{"formula": "Ta3TiSi2", "sg": "Fmm2", "xc": "PET-OMat-S (machine-learned potential)", "remark": "without LO-TO splitting", "top zone-centre optical mode [cm-1]": 423}
{"formula": "ZnSe", "xc": "r2SCAN+D3(BJ)", "remark": "without LO-TO splitting", "top zone-centre optical mode [cm-1]": 210, "expt.": "highest zone-centre phonon 205 cm⁻¹ (zinc blende, powder, 300 K, Raman scattering)"}
{"formula": "SnAs", "sg": "P63/mmc", "xc": "LDA", "mean atomic volume [Å³ per atom]": 23.2}
{"formula": "In3Pd2", "sg": "P-3m1", "xc": "HSE06", "mean atomic volume [Å³ per atom]": 20.0}
{"formula": "ZnCaP", "sg": "C2/m", "case": "under uniaxial strain of +2% in the [010] direction", "xc": "HSE12s", "lowest q = 0 optical phonon frequency ν_opt (minus sign if imaginary) [cm-1]": 123.7}
{"formula": "ordered Ga0.75Al0.25P0.25As0.75", "sg": "Amm2", "xc": "PBEsol", "remark": "without LO-TO splitting", "top zone-centre optical mode [cm-1]": 374}
{"formula": "ordered NbRhSb0.25P0.75", "sg": "P-43m", "xc": "optB88-vdW", "mean atomic volume [Å³ per atom]": 17.8}
{"formula": "PdTi", "sg": "P4/nmm", "xc": "r2SCAN+SOC", "enthalpy of formation [eV per atom]": -0.54}
{"formula": "Zn2CaAs2", "sg": "P-3m1", "case": "(0001) biaxial strain, ε = -1%", "xc": "PBEsol", "remark": "doubtful", "me* [m_0]": 0.21}
{"formula": "In3PAs2", "sg": "Pmm2", "xc": "PBEsol", "mean atomic volume [Å³ per atom]": 27.2}
{"formula": "HgNa2Br4", "sg": "Cmmm", "xc": "BEEF-vdW", "remark": "doubtful", "directionally averaged hole effective mass (harmonic mean) [m_0]": 1.919}
{"formula": "Al7Ba2Ge", "sg": "P-4m2", "xc": "PBEsol", "electrical resistivity at 300 K [μΩ·cm]": 24.8}
{"formula": "AlZr4N3", "sg": "Pm-3m", "xc": "PBEsol", "mean atomic volume [Å³ per atom]": 13.8}
{"formula": "Ga4Zn2InMgBa2", "sg": "C222", "xc": "r2SCAN", "mean atomic volume [Å³ per atom]": 23.7}
{"formula": "ordered Al0.25Sc0.25In0.5N", "sg": "Cmmm", "xc": "HSE06", "computed VBM–CBM gap [eV]": 2.22}
{"formula": "W2TiO8", "sg": "P-3m1", "xc": "PET-OMat-S+D3(BJ) (machine-learned potential)", "remark": "doubtful: the cell is unstable against strain in DFT", "G_VRH [GPa]": 10.66, "isotropic Young's modulus in the Voigt–Reuss–Hill (VRH) scheme [GPa]": 29.74, "single-crystal elastic constant C11 [GPa]": 118.9, "single-crystal elastic constant C12 [GPa]": 63.20, "single-crystal elastic constant C13 [GPa]": 27.22, "single-crystal elastic constant C33 [GPa]": 39.90}